Simulation summary

1. MnBiSbTe4 [R3m, rhombohedral]: PET-OMat-S+D3(BJ) (machine-learned potential) average volume per atom 30.0 Å³ per atom
2. Ge: DFT-r2SCAN average volume per atom 22.9 Å³ per atom; vs observed: volume 22.63 Å³/atom (298 K, diffraction)
3. GeSb2S2Te2 [R3m, rhombohedral]: rev-vdW-DF2 average volume per atom 27.0 Å³ per atom
4. Al6P5As [Pmm2, orthorhombic]: DFT-PBE average volume per atom 21.3 Å³ per atom
5. SrPtAs [P6_3/mmc, hexagonal]: DFT-PBE average volume per atom 24.2 Å³ per atom
6. TiWRu2 [P4/mmm, tetragonal]: PET-OMat-S (machine-learned potential) average volume per atom 14.8 Å³ per atom
7. GeSb2Se4 [R3m, rhombohedral]: DFT (LDA) average volume per atom 24.4 Å³ per atom
8. Pb2SSe [R-3m, rhombohedral]: PET-MAD-S 1.6 (machine-learned potential) average volume per atom 28.1 Å³ per atom
9. W2MoS5Te [Cm, monoclinic]: PET-OMAD-S+D3(BJ) (machine-learned potential) average volume per atom 17.6 Å³ per atom
10. CaGa3Si [I4mm, tetragonal]: DFT-PBE average volume per atom 20.7 Å³ per atom
11. NaAgClBr [R3m]: PET-OMat-S (machine-learned potential) average volume per atom 24.4 Å³ per atom
12. Zr3RhCu2 [Cmmm]: DFT-PBEsol average volume per atom 16.9 Å³ per atom
13. Sb3GaS4Te2 [Cm, monoclinic]: r²SCAN+D3(BJ) average volume per atom 26.1 Å³ per atom
14. NaTaO3 [R-3]: DFT-PBE average volume per atom 13.4 Å³ per atom; vs observed: NaTaO3 (Pnma): volume 12.54 Å³/atom (diffraction)
15. Fe3CoPdNi [Cm, monoclinic]: EAM (force field) average volume per atom 12.1 Å³ per atom
16. Pb2ZrTiO6 [P4mm, tetragonal]: DFT-r2SCAN average volume per atom 13.8 Å³ per atom
17. Li4GeO4 [Cmcm, orthorhombic]: DFT-PBEsol average volume per atom 9.9 Å³ per atom; vs observed: volume 9.60 Å³/atom (diffraction)
18. In2Ga2AlP2As3 [Cm]: DFT-PBEsol average volume per atom 23.7 Å³ per atom
19. Sn3Ge [P-4m2, tetragonal]: rVV10 average volume per atom 33.9 Å³ per atom
20. IrPtSi2 [Pmn2_1, orthorhombic]: DFT-PBEsol average volume per atom 14.4 Å³ per atom
21. Cu2AgTeS3Cl [Cm, monoclinic]: PET-OMat-S+D3(BJ) (machine-learned potential) average volume per atom 20.7 Å³ per atom
22. Ag4IBr3 [Pm-3m, cubic]: DFT-PBEsol average volume per atom 23.9 Å³ per atom
23. Al2BN3 [Amm2]: rev-vdW-DF2 average volume per atom 11.0 Å³ per atom
24. r-BN: vdW-DF2 average volume per atom 9.6 Å³ per atom; vs observed: BN (F-43m): volume 5.91 Å³/atom (diffraction)